DFT results

[r2SCAN meta-GGA] orthorhombic Cd2ZnS3 (space group Imm2): volume = 23.3 Å³/atom
[r2SCAN+rVV10] tetragonal Zr2Hg3In3 (space group P4mm): volume = 21.3 Å³/atom
[r2SCAN+rVV10] monoclinic Ag3BiSe4 (space group C2/m): volume = 22.7 Å³/atom
[HSE06 hybrid DFT] TlAg3Ga20S32 (space group C2), no spin: volume = 22.9 Å³/atom
[r2SCAN meta-GGA] tetragonal Cu2IrGa (space group P4/mmm): volume = 12.8 Å³/atom
[r2SCANh] RuBe4Cd3Sn8P16 (space group P1): volume = 21.9 Å³/atom
[r2SCAN meta-GGA] NaNdO2 (space group I41/amd): volume = 15.4 Å³/atom
[r2SCAN+rVV10] orthorhombic HfTi2Ge (space group Cmcm): volume = 17.5 Å³/atom
[r2SCAN meta-GGA] hexagonal Sc6RuTe2 (space group P-62m): volume = 22.1 Å³/atom
[r2SCAN+rVV10] tetragonal Ca2CuO2Br2 (space group I4/mmm): volume = 18.2 Å³/atom; vs expt.: volume 18.52 Å³/atom (diffraction)
[HSE06+D3] beta-PbO: volume = 18.5 Å³/atom; vs expt.: volume 19.22 Å³/atom (diffraction)
[r2SCAN meta-GGA] MgTa2N3 (space group P63/mcm): volume = 10.2 Å³/atom
[r2SCAN meta-GGA] MAX-phase Nb2GaC: volume = 14.5 Å³/atom
[r2SCAN meta-GGA] cubic PtSnSi (space group F-43m): volume = 19.5 Å³/atom
[HSE06 hybrid DFT] cubic LiCaAs (space group F-43m): volume = 20.6 Å³/atom
[r2SCAN meta-GGA] cubic TlBa2SbO6 (space group Fm-3m): volume = 14.9 Å³/atom
[HSE06 hybrid DFT] YCrO3 (space group Pnma): volume = 10.9 Å³/atom
[r2SCAN meta-GGA] monoclinic CsRuS2 (space group C2/c): volume = 29.4 Å³/atom
[HSE06 hybrid DFT] triclinic Li16MgFe8B7O32 (space group P1): volume = 9.6 Å³/atom
[r2SCAN+rVV10] orthorhombic Rb2Te2 (space group Pbam): volume = 38.6 Å³/atom
[r2SCANh] tetragonal TiZn8Ge3Si4P16 (space group I-4): volume = 19.5 Å³/atom
[r2SCAN meta-GGA] hexagonal Hf3Nb2Ga3 (space group P63/mcm): volume = 18.4 Å³/atom; vs expt.: volume 18.30 Å³/atom (diffraction)
[r2SCAN meta-GGA] Y16Hf15SiO56 (space group R-3m): volume = 12.8 Å³/atom
[r2SCAN meta-GGA] orthorhombic Sc4PtGe3 (space group Pmm2): volume = 19.2 Å³/atom
[r2SCAN+rVV10] monoclinic FeNb3Se10 (space group Pm): volume = 21.7 Å³/atom
[r2SCAN meta-GGA] quaternary Heusler MnFeCoGa: volume = 12.1 Å³/atom
[r2SCAN+rVV10] cubic BiPdSe (space group P213): volume = 22.5 Å³/atom
[r2SCAN meta-GGA] trigonal ThAl4C4 (space group P-3m1): volume = 13.2 Å³/atom
[optB86b-vdW] monoclinic HfMo2O8 (space group C2/m): volume = 14.7 Å³/atom
[r2SCAN meta-GGA] monoclinic Hf2Cr2C3 (space group C2/m): volume = 11.8 Å³/atom
[r2SCAN+rVV10] hexagonal BaNi2In9 (space group P6/mmm): volume = 23.6 Å³/atom
[r2SCAN+rVV10] rhombohedral BaLa3Te4 (space group R-3m): volume = 35.7 Å³/atom